CdPb3Se2Te2 (R3m)
functional: GGA-PBEsol
ΔHf: -0.42 eV atom⁻¹

As2Ga2InP (100) (I-4m2), film 8.1 angstroms in thickness
functional: GGA-PBEsol
average nearest-neighbor distance: 2.431 angstrom
distance between the top and bottom atomic planes of the slab: 6.746 angstrom
shortest interatomic contact: 2.334 angstrom

phenacite-type trigermanium tetranitride (0001), film 4.6 angstroms in thickness
functional: GGA-PBEsol
theoretical band gap: 0.39 eV

ordered LiMg0.5Hg0.5 (P4/mmm)
functional: GGA-PBE
electronic DOS in a window of about ±0.4 eV centered on the Fermi energy: 0.369 states/eV per atom
Voigt–Reuss–Hill shear modulus: 16.36 GPa
Hill-averaged Young's modulus: 41.59 GPa
Hill-averaged Poisson ratio: 0.271
polycrystalline longitudinal sound velocity: 3.159 km/s
polycrystalline shear wave velocity: 1.770 km/s

AgCCd2Cl (Pm), neutral Cl self-interstitial (Cl_i), relative to the pure elements, supercell of 30 atoms
functional: r²SCAN
remark: doubtful: it includes the strain energy of another functional's geometry
E_f: 0.80 eV

half-Heusler MgPtSb, neutral Sb-on-Pt antisite defect (Sb_Pt), relative to the pure elements, supercell of 24 atoms
functional: GGA-PBE
E_f: 2.42 eV

cubic cobalt monogermanide, neutral Ge vacancy (V_Ge), 32-atom supercell
functional: GGA-PBE
net spin magnetic moment per cell: 4.003 μ_B
largest local spin magnetic moment μ_spin: 0.468 μ_B

O1-cobalt(IV) oxide, isolated sheet, number of layers: 1
functional: PBE+D3(BJ)
cleavage energy: 0.32 J m-2

N4Nb2TaTi (P3m1), with +1.5% equibiaxial strain applied parallel to (0001)
functional: LDA
electronic DOS in a window of about ±0.4 eV centered on the Fermi energy: 0.320 states/eV per atom

germanium(II) selenide, substitutional S impurity at the Se site (S_Se) in a sheet, 1-in-18 replacement
functional: GGA-PBE
substitutional energy: -0.05 eV

Cd3Ga2GeO8 (Cm)
functional: LDA
remark: doubtful
hole conductivity effective mass (directional harmonic mean): 1.066 m0

CdI2-type hafnium(IV) selenide
functional: HSE03
theoretical maximum bandgap in the neighbourhood of the Fermi energy: 0.966 eV
theoretical HOMO-LUMO gap: 0.966 eV
lab value: band gap 1.13 eV (1T octahedral layered)